Computed values

Crystal	Symmetry	Method	Volume per atom [Å³ per atom]	measured
C₁₂H₁₃B₂N	P1̄, No. 2	r2SCAN+rVV10	9.0	-
Sc-Rh-Pt-Ga compound Sc₂RhPtGa₄	Amm2, No. 38	r2SCAN	16.7	-
FeCu3	P4/mmm	r2SCAN	11.6	-
Ni(HSeO₃)₂·4H₂O	C2/c, No. 15	r2SCAN+U+rVV10	10.1	-
AcOs₂Si₂ (actinium osmium silicide)	I4/mmm, No. 139	r2SCAN	19.0	-
Rb₂HgMnCl₆ (rubidium mercury manganese chloride)	Fm3̄m, No. 225	r2SCAN+U+rVV10	27.1	-
potassium tetrafluorobromate(III) (KBrF₄)	I4/mcm, No. 140	r2SCAN	17.5	volume = 17.61 Å³/atom (diffraction)
Fe6AlSi	Cmmm	r2SCAN	11.8	-
Ag-Zn compound Ag₅Zn	R32, No. 155	r2SCAN	16.8	-
Li₄BeCl₆ (lithium beryllium chloride)	Cc, No. 9	r2SCAN	20.3	-
Y3Ag	Pnma	r2SCAN	29.1	-
RbCuZnSe₂ (rubidium copper zinc selenide)	Cmme, No. 67	r2SCAN+rVV10	25.1	-
Mn₂VSe₃ (manganese vanadium selenide)	P2₁/m, No. 11	r2SCAN+rVV10	21.4	-
NaLa(SO₄)₂·H₂O	P3₁21, No. 152	r2SCAN	12.5	volume = 12.41 Å³/atom (296 K, diffraction)
Y-Co-In compound Y₂Co₂In₃	C2/m, No. 12	r2SCAN	21.1	-
B2 LiMg	Pm3̄m, No. 221	r2SCAN	20.2	-
YHf4Ru5	P4/mmm	r2SCAN	17.4	-
yttrium monoxide (YO)	Pmmn, No. 59	r2SCAN	18.7	-
Ta2Ni9Ge	P4/mmm	r2SCAN	11.7	-
NiRh₃B₃ (nickel rhodium boride)	R3̄, No. 148	r2SCAN	10.3	-
La-Ru-Pt compound La₆RuPt₂	P2₁/c, No. 14	r2SCAN	31.3	-
Zr-Zn compound ZrZn₂₂	Fd3̄m, No. 227	r2SCAN	14.7	volume = 15.24 Å³/atom (diffraction)
NiPd2Sn4	C2/m	r2SCAN	20.2	-
Ca₂Si₅N₈	P2₁, No. 4	r2SCAN	11.7	-